Computed values

compound	symmetry	case	functional	calculated direct gap E$_{g}$,dir [eV]	measured
3R-MoTe$_{2}$	-	isolated sheet, layer count 3	rev-vdW-DF2	0.946	bulk MoTe2 (P63/mmc): smallest direct gap 1.03 eV (room-temperature photoluminescence)
ordered SnS$_{1.5}$Se$_{0.5}$	Pmc2$_{1}$	isolated sheet, layer count 2	HSE06@PBE	1.719	-
GaIn$_{2}$Sb$_{2}$As	Imm2	(100) surface, film thickness 8.8 Å	LDA	0.842	-
WSSe	P$\bar{3}$m1	-	LDA	1.767	WSSe (alloy, P63/mmc): optical gap 1.77 eV (1 layer, micro-photoluminescence peak)
BiAgS$_{2}$	R$\bar{3}$m	(11$\bar{2}$0) surface, film thickness 8.3 Å	GGA-PBEsol	1.692	-
rock-salt CaSe	-	(001) surface, film thickness 8.9 Å	HSE06@PBE	3.445	bulk CaSe (Fm-3m): smallest direct gap 4.9 eV
Sn$_{3}$S$_{2}$Se$_{4}$	C2/m	isolated sheet, layer count 2	HSE06@PBE	1.745	-
wurtzite InSb	-	(11$\bar{2}$0) surface, film thickness 9.2 Å	r²SCAN	1.342	bulk InSb (ZnS type, F-43m): band gap 0.17 eV (298 K)
Zn4Se2TeS	I-42m	(100) surface, 11.4 Å film	HSE06@PBE	1.507	-
vacancy-ordered double perovskite PtCs$_{2}$Br$_{6}$	-	-	PBE0@PBE	3.082	optical gap 1.88 eV (powder)
Bi$_{2}$SeTe$_{2}$	R3m	isolated sheet, 1 ML	HSE06@PBE	1.849	Bi2SeTe2 (R-3m): band gap 0.3 eV (n-type)
r-BN	R3m	sheet, 3 layers	LDA	4.279	BN (hexagonal (layered), P63/mmc): smallest direct gap 6.42 eV (film, 300 K, photocurrent excitation spectroscopy)